DFT results

We ran MS1 on Rb2BaSn2Te4 (space group C2/m) and found that its calculated smallest direct gap is 0.811 eV.
We ran r2SCAN0 on K2P2Si (space group Ibam, #72) and found that its calculated smallest direct gap is 3.425 eV.
We ran HSE on Rb2PbZnF6 (space group Fm-3m) (at 2.5 GPa) and found that its calculated smallest direct gap is 6.274 eV.
When LuSe8V2Y (space group I-4, #82) (+0.75% biaxial strain in the (001) plane) is calculated with HSE, the calculated smallest direct gap is 0.880 eV.
When C2Mg (space group P42/mnm, #136) is calculated with sX-LDA, the calculated smallest direct gap is 3.532 eV.
We ran TASK on Br2Li5N (space group Immm, #71) (at 4 GPa) and found that its calculated smallest direct gap is 3.896 eV.
We ran evGW0@r2SCAN on Cs2HgSe (space group Fm-3m, #225) and found that its calculated smallest direct gap is 3.056 eV.
When FH2K2Rb (space group I4/mmm, #139) (-0.75% biaxial strain in the (001) plane) is calculated with r²SCAN, the calculated smallest direct gap is 4.289 eV.
We ran r²SCAN on C3Si2 (space group I-4m2, #119) (at 2.5 GPa) and found that its calculated smallest direct gap is 1.924 eV.
When I2OSr2 (space group Ibam, #72) (-1% biaxial strain in the (100) plane) is calculated with HSEsol+SOC, the calculated smallest direct gap is 4.064 eV.
We ran GW (G0W0 from HSE06) on GaS (space group R-3m, #166) (-1% uniaxial strain along [0001]) and found that its calculated smallest direct gap is 3.112 eV. Experimentally, GaS (3-layer polytype, R-3m) has a band gap of 2.55 eV (film, room-temperature photoluminescence).
When chalcostibite CuS2Sb (-1.6% uniaxial strain along [010]) is calculated with GGA-PBEsol, the calculated smallest direct gap is 1.030 eV. As measured, unstrained CuS2Sb (orthorhombic chalcostibite, Pnma) has a smallest direct gap of 1.41 eV (powder, UV-VIS-NIR diffuse reflectance).
When half-Heusler PdSnZr (-1% biaxial strain in the (111) plane) is calculated with SCAN0, the calculated smallest direct gap is 2.372 eV, the energy relative to the unstrained cell is 3.470 meV/atom and the mean in-plane stress, positive in tension is -2.732 GPa.
When AuGeSc (space group F-43m, #216) is calculated with MS2, the calculated smallest direct gap is 0.842 eV.
When AlBN2 (space group R3m, #160) (-0.8% uniaxial strain along [0001]) is calculated with HSE, the calculated smallest direct gap is 5.453 eV.
We ran HSE on cinnabar-type CdTe (space group P3121) (-0.5% uniaxial strain along [1-100]) and found that its calculated smallest direct gap is 0.979 eV, its energy relative to the unstrained cell is 0.110 meV/atom and its uniaxial stress, positive in tension is -0.220 GPa. Measurements on unstrained CdTe (F-43m) find a band gap of 1.56 eV (bulk).
When Sn2PtS4Se2 (space group P3m1) (on the lattice of Ti2PtS4Se2) is calculated with HSEsol, the calculated smallest direct gap is 1.840 eV.
When Ca3Se2Te (space group P-3m1, #164) is calculated with HSE, the calculated smallest direct gap is 3.249 eV, the hole mass (harmonic mean over directions) is 0.425 m_e, the shear modulus (Hill average) is 31.19 GPa, the Young's modulus (Hill average) is 76.56 GPa, the elastic constant C11 is 86.09 GPa and the elastic constant C12 is 24.61 GPa.
When MgSe2Sn (space group P63mc, #186) is calculated with rVV10, the calculated smallest direct gap is 1.393 eV.
We ran HSE06+D3(BJ) on ordered Hf0.8Ti0.2S1.2Se0.8 (space group P3m1, #156) and found that its calculated smallest direct gap is 0.984 eV.
When NaSnGaF6 (space group P3) (on the lattice of InSnGaF6) is calculated with rVV10, the calculated smallest direct gap is 4.269 eV.
We ran HSE on Bi2CaHfO6 (space group R3, #146) (-3.6% biaxial strain in the (0001) plane, other dimensions held) and found that its calculated smallest direct gap is 4.350 eV and its mean in-plane stress, positive in tension is -9.498 GPa.
We ran HSE on Cs2TiBr6 (space group Fm-3m) and found that its calculated smallest direct gap is 2.877 eV.
When rhombohedral Bi2Se3 (-1.2% uniaxial strain along [11-20]) is calculated with r2SCAN+D3(BJ), the calculated smallest direct gap is 0.657 eV. Experiment gives unstrained Bi2Se3 (tetradymite, R-3m) a band gap of 0.27 eV (298 K).
We ran HSE on Bi2KMg4Sb (space group P4/mmm, #123) (+0.8% uniaxial strain along [001]) and found that its calculated smallest direct gap is 1.278 eV, its energy relative to the unstrained cell is 0.206 meV/atom and its uniaxial stress, positive in tension is 0.260 GPa.
When stannite CdCu2SnTe4 (-1.6% uniaxial strain along [001]) is calculated with revPBE0, the calculated smallest direct gap is 1.361 eV, the energy relative to the unstrained cell is 0.884 meV/atom and the uniaxial stress, positive in tension is -0.559 GPa.
We ran HISS on trigonal GeSb4Te7 (+2.4% uniaxial strain along [1-100]) and found that its calculated smallest direct gap is 0.465 eV.
When ordered Ga0.8Al0.2Sb0.8As0.2 (space group Imm2, #44) is calculated with TPSSh, the calculated smallest direct gap is 0.788 eV.
When wurtzite MgTe (-1.5% biaxial strain in the (0001) plane) is calculated with B1WC, the calculated smallest direct gap is 3.391 eV, the energy relative to the unstrained cell is 2.754 meV/atom and the mean in-plane stress, positive in tension is -0.955 GPa. In experiments on unstrained MgTe (β, wurtzite, P63mc), the band gap is 3.49 eV (direct).
We ran DFT-LDA on BaHMgP (space group P3m1, #156) and found that its calculated smallest direct gap is 2.374 eV.
We ran evGW0@r2SCAN on BaBO3 (space group P1) (at 4.5 GPa) and found that its calculated smallest direct gap is 6.655 eV.
We ran r²SCAN on In3Al2P2Sb3 (space group R3m) (+3% biaxial strain in the (0001) plane) (remark: doubtful: the gap is so narrow that the bands may be crossed or inverted) and found that its calculated smallest direct gap is 0.041 eV.